Calculated properties

formula & space group & system & experiment & theory & remark & result \\
\hline
W3MoS8 & Pmm2 & +1.6% biaxial strain in the (010) plane, other dimensions held & Mo0.25W0.75S2 (alloy, P63/mmc): band gap = 2.27 eV (1 layer, 300 K, scanning tunnelling spectroscopy) & HSE06@PBE & - & theoretical smallest direct gap 2.028 eV \\
ordered Li$_{0.5}$K$_{0.5}$Br & P4/mmm, no. 123 & - & - & RPBE+D3 & doubtful: it includes the strain energy of another functional's geometry & heat of formation -1.72 eV/atom \\
ordered W$_{0.4}$Mo$_{0.6}$ & C2/m, no. 12 & +0.75% uniaxial strain along [100] & - & SevenNet-0 (machine-learned potential) & - & strain energy 0.134 meV/atom; longitudinal stress in uniaxial tension (+) or compression (−) 0.267 GPa \\
Ge1 Hf2 O6 & Immm, no. 71 & - & - & r²SCAN & doubtful & reciprocal of the direction-averaged inverse hole effective mass 1.010 m_0 \\
C3 Sn5 & P$\bar{4}$3m, no. 215 & - & - & r²SCAN & - & average volume per atom 20.3 Å³ per atom \\
Co2 Ni3 Si10 & Immm, no. 71 & +3% uniaxial strain along [100], other dimensions held & - & SevenNet-l3i5 (machine-learned potential) & - & strain energy 7.547 meV/atom; longitudinal stress in uniaxial tension (+) or compression (−) 5.923 GPa \\
Hf3 N8 Si3 & R3, no. 146 & - & - & GGA-PBEsol & doubtful & reciprocal of the direction-averaged inverse hole effective mass 1.504 m_0 \\
Al1 C2 Cr4 Sn1 & P$\bar{6}$m2, no. 187 & -2.4% biaxial strain in the (0001) plane & - & PBE+D2 & - & density of electronic states g(E) within roughly 0.2 eV on either side of the Fermi level 0.870 states/eV per atom; spin polarization near E$_F$ -8.29 %; maximum atom-resolved spin moment 0.377 μB \\
CoNi2Al & R-3m & - & - & PET-OMat-S (machine-learned potential) & - & heat of formation -0.13 eV/atom \\
rutile osmium dioxide & - & - & volume = 10.75 Å³/atom (diffraction) & PET-MAD-S 1.6 (machine-learned potential) & - & average volume per atom 10.6 Å³ per atom \\
Hg1 Se1 Te2 Zn2 & P3m1, no. 156 & at 6 GPa & - & GGA-PBEsol & - & lattice parameter a 4.145 Å; c-axis lattice parameter 10.33 Å; ρ 7.189 g/cm3; mean nearest-neighbour distance 2.514 Å; min. Hg–1NN distance 2.551 Å; longest Hg bond length in the first coordination shell 2.698 Å \\
Ge1 N8 Si3 Sn2 & Pm, no. 6 & +1.2% biaxial strain in the (001) plane & - & SevenNet-l3i5 (machine-learned potential) & - & strain energy 2.857 meV/atom; average in-plane stress (σ$_{xx}$ + σ$_{yy}$)/2 (tensile > 0) 2.942 GPa \\
vanadium pentoxide (V$_2$O$_5$) & R$\bar{3}$m, no. 166 & - & V2O5 (Pmmn): highest zone-centre phonon = 992 cm⁻¹ (Raman spectroscopy) & PET-OMat-S (machine-learned potential) & without LO-TO splitting & ω$_{max}$(Γ) 1023 cm^-1 \\
Pb4 S5 Se2 Sn3 & R3m, no. 160 & -3% biaxial strain in the (0001) plane & - & GGA-PBE & - & average volume per atom 26.2 Å³ per atom \\
ordered InP$_{0.2}$As$_{0.8}$ & I$\bar{4}$m2, no. 119 & - & - & LAK & - & average volume per atom 29.3 Å³ per atom \\
MgZnO2 & P3m1 & +1% biaxial strain in the (0001) plane & - & GGA-PBEsol & doubtful & reciprocal of the direction-averaged inverse hole effective mass 0.726 m_0 \\
Co1 Ni1 Pt2 & Cmmm, no. 65 & - & - & PET-OMat-S (machine-learned potential) & not the ground state & average volume per atom 13.4 Å³ per atom \\
Ge6SiC5 & Cm & - & - & PET-OMAD-S (machine-learned potential) & - & heat of formation 0.66 eV/atom \\
A15 trimolybdenum silicide & Pm$\bar{3}$n, no. 223 & - & volume = 14.61 Å³/atom (diffraction) & GGA-PBEsol & - & average volume per atom 14.3 Å³ per atom \\
Al3 As1 P2 & P3m1, no. 156 & on the lattice of Ga3P2As & - & PBE+D3 & - & reciprocal of the direction-averaged inverse hole effective mass 0.312 m_0 \\
Cr3 Fe2 Mg1 O8 & Cm, no. 8 & - & - & PBE+U & - & maximum atom-resolved spin moment 4.300 μB \\
Ag1 Br4 Sc1 & P2/m, no. 10 & -0.8% uniaxial strain along [001] & - & PBE+D3(BJ) & doubtful & CBM effective mass 1.51 m_0 \\
Co2 O5 Sr2 & Cc, no. 9 & - & - & PBE+U & - & lattice parameter a 16.79 Å; unit-cell edge length b 5.648 Å; c-axis lattice parameter 5.500 Å; β angle of the conventional unit cell 108.9 degrees \\
InGaAl2N4 & Cm & - & - & GGA-PBEsol & - & average volume per atom 11.9 Å³ per atom \\